Simulation summary

Ba2CoSeO6 [#225]; PET-OMat-S (machine-learned potential); B_0 126 GPa
ZrTiSi2 [#25], P = 6 GPa; SCAN; density of electronic states g(E) within roughly 0.4 eV on either side of the Fermi level 0.493 states/eV per atom
LaScO3 [#156]; DFT (PBEsol); lowest Γ-point phonon frequency excluding acoustic modes (imaginary reported as negative) 133.7 1/cm; relative permittivity ε_r (electronic contribution, averaged over directions) 5.080; long-wavelength index of refraction (isotropic average) 2.254; double refraction (n_e − n_o) -0.054 [observed: LaScO3 (Pnma): refractive index 2.15 (film, ellipsometry at 400 nm)]
B2Sc3N4P [#119]; DFT (PBEsol) (remark: without LO-TO splitting); highest optical phonon frequency at Γ 791 1/cm
Ga2BN3 [#44], P = 7.5 GPa; DFT (PBEsol); cell volume per atom 9.0 Å^3/atom
MnCu4Al5 [#123], -1.5% (100) biaxial strain; GAM (remark: doubtful); density of electronic states g(E) within roughly 0.2 eV on either side of the Fermi level 0.331 states/eV per atom
Y2HfO5 [#63], +1.2% (001) biaxial strain; DFT (PBEsol); computed band-gap energy 4.12 eV
CsKCu2C4 [#123], +0.5% (001) biaxial strain; r2SCAN meta-GGA; cell volume per atom 26.1 Å^3/atom
NbCu2CoAl2 [Pmma], +1% uniaxial strain along [010]; r2SCAN meta-GGA; lattice constant a 4.199 Å; cell length b 2.872 Å; length of lattice vector c 13.00 Å; density 7.050 g/cm³; average distance from each atom to its closest neighbor 2.489 Å; min. Cu–1NN distance 2.445 Å
Lu3ScO6 [R-3]; r2SCAN meta-GGA; lattice constant a 9.298 Å; length of lattice vector c 10.81 Å; density 8.195 g/cm³; average distance from each atom to its closest neighbor 2.133 Å
Rb2CaF2I2 [I4/mmm]; DFT (PBEsol); ΔH_f -2.49 eV/atom
FePd3Au [#63], using the FePd3Cu cell parameters; DFT (PBEsol); density of electronic states g(E) within roughly 0.2 eV on either side of the Fermi level 0.624 states/eV per atom; spin polarisation of the electronic states near the Fermi level -53.21 %; max. atomic spin moment m_s 3.208 μB